According to PBE0, tetragonal zircon BiVO4 (I41/amd) has a bulk modulus of 123 GPa. Experimentally, BiVO4 (C2/c) has a bulk modulus of 150 GPa.
At the DFT (PBE) level, B2 FeAl shows a spin moment of Fe of 0.73 μB. When it is measured, the ordered moment is 0 μB (for Fe).
At the vdW-DF-cx level, scheelite LiYF4 shows a formation energy of -3.84 eV per atom.
At the rVV10 level, alpha-Dy shows a volume of 31.8 Å³ per atom. Measurements on it find a volume of 31.52 Å³/atom (diffraction).
According to DFT (PBE), orthorhombic Sr2SnSe5 (P21212) has a lattice constant a of 12.234 Å, a lattice constant b of 16.798 Å and a lattice constant c of 8.738 Å. Experimentally, it has a = 12.028, b = 16.541, c = 8.611 Å (293 K, diffraction, on the paper's own axes).
According to PBE0, CdI2-type CoI2 (on the r2SCAN+U+rVV10 structure) has a calculated least direct gap of 3.44 eV.
At the optB86b-vdW level, beta-SrCN2 shows a lattice constant a of 3.945 Å and a lattice constant c of 15.160 Å. In experiments on SrCN2 (R-3m), a = 3.973, c = 15.028 Å (293 K, diffraction).
At the vdW-DF3-opt2 level, alpha-Bi2Te3 shows a bulk modulus of 30 GPa. Experiment gives it a bulk modulus of 28.1 GPa (powder, equation-of-state fit below 3.2 GPa).
At the r2SCANh level, LiCa3OsO6 (R-3c) shows a calculated band gap of 2.46 eV.
At the r2SCAN+rVV10 level, tetragonal KCuF3 (I4/mcm) (remark: without LO-TO splitting) shows a highest zone-center phonon frequency of 502 cm⁻¹.
At the PBE+D3 level, ReSi (P213) shows a volume of 13.4 Å³ per atom. As measured, ReSi (P213) has a volume of 13.61 Å³/atom (diffraction).
At the r2SCAN meta-GGA level, paraelectric SbSI (Pnma) shows a lattice constant a of 8.854 Å, a lattice constant b of 4.112 Å and a lattice constant c of 10.555 Å. As measured, SbSI (Pnma) has a = 8.52, b = 4.1, c = 10.13 Å (diffraction, on the paper's own axes).
At the PBE0 level, cubic CoPt3 (Pm-3m) shows a volume of 14.7 Å³ per atom. Experiment gives it a volume of 14.06 Å³/atom (diffraction).
According to r2SCAN0, orthorhombic CuFe2S3 has a lattice constant a of 6.289 Å, a lattice constant b of 11.231 Å and a lattice constant c of 6.545 Å. Experimentally, it has a = 6.226, b = 11.102, c = 6.455 Å (diffraction, on the paper's own axes).
According to r2SCAN meta-GGA, graphite (C) (P63/mmc) has a cohesive energy of 7.61 eV per atom. In experiments on it, the cohesive energy is 170.9 kcal/mol (graphite, 298 K, sublimation heat).
According to optB86b-vdW, monoclinic Sm2Mn3Sb4S12 (C2/m) has a formation energy of -0.86 eV per atom.
At the DD-r2SCANH with spin-orbit coupling level, orthorhombic Pd(IO3)2 (Pbca) (on the r2SCAN+rVV10 structure) shows a calculated least direct gap of 3.41 eV.
At the revPBE level, MnSO4 (Cmcm) shows a spin moment of Mn of 4.15 μB. Experimentally, it has an ordered moment of 4.8 μB (for Mn, 4.2 K, neutron powder diffraction).
At the HSEsol level, orthorhombic KTiO(AsO4) (Pna21) shows a static dielectric constant of 17.1. Experiment gives it a static permittivity of 18.
According to PET-OMATPES (a learned potential that was trained on r2SCAN), at its own relaxed structure and not DFT's, Heusler Rh2CuSn (Fm-3m) has a formation energy of -0.36 eV per atom.
At the revPBE level, clinopyroxene LiCrGe2O6 (P21/c) shows a volume of 11.6 Å³ per atom. As measured, it has a volume of 10.79 Å³/atom (295 K, diffraction).
At the optB86b-vdW level, orthorhombic CsNbB2O6 (Pmn21) shows a calculated least direct gap of 3.42 eV.
At the r2SCAN with independent particles and HSE06's gap, where absorption reaches 1 per μm level, B1 LiBr (on the r2SCAN structure) shows a calculated optical gap of 6.22 eV. As measured, it has a band gap of 7.9 eV.
According to AM05, sphalerite-type CdTe has a volume of 34.7 Å³ per atom. When it is measured, the volume is 34.01 Å³/atom (diffraction).
According to DFT (PBE), cubic IrAs3 (Im-3) has a volume of 19.8 Å³ per atom. As measured, it has a volume of 18.97 Å³/atom (diffraction).
At the r2SCAN0 level, monoclinic SmPO4 (P21/c) shows a formation energy of -3.37 eV per atom. Experiment gives it a formation enthalpy of -1966 kJ/mol, or -3.396 eV/atom (monazite, powder, 298.15 K, high temperature drop solution calorimetry).
At the DFT-LDA level, FeB-type TiSi (Pnma) shows a lattice constant a of 6.401 Å, a lattice constant b of 3.590 Å and a lattice constant c of 4.925 Å. Experimentally, it has a = 6.55, b = 3.64, c = 4.99 Å (published cell of synthetic TiSi, on the paper's own axes).
At the RPBE level, cubic BaF2 shows an elastic constant C33 of 78.5 GPa, an elastic constant C44 of 19.5 GPa and an elastic constant C66 of 19.5 GPa. In the lab, it shows a C44 of 25.3 GPa (293 K).
According to r2SCAN, corrected for spin-orbit coupling, cubic double perovskite Ba2MgWO6 has a calculated least direct gap of 3.36 eV.
At the vdW-DF3-opt2 level, zinc-blende GaN (F-43m) shows a volume of 11.6 Å³ per atom. Experimentally, GaN (P63mc) has a volume of 11.52 Å³/atom (diffraction).
According to SCAN, CaMgSiO4 olivine has an isotropic shear modulus of 60.8 GPa, an isotropic Young's modulus of 154 GPa, an isotropic Poisson's ratio of 0.271, an elastic constant C11 of 158 GPa, an elastic constant C12 of 80.3 GPa and an elastic constant C13 of 63.5 GPa. Experimentally, it has a shear modulus of 55.2 GPa (monticellite (olivine), single crystal, 298 K, isotropic average).
At the HSE06 hybrid DFT level, β-MnS (F-43m) shows a volume of 22.1 Å³ per atom. Experimentally, MnS (F-43m) has a volume of 21.95 Å³/atom (diffraction).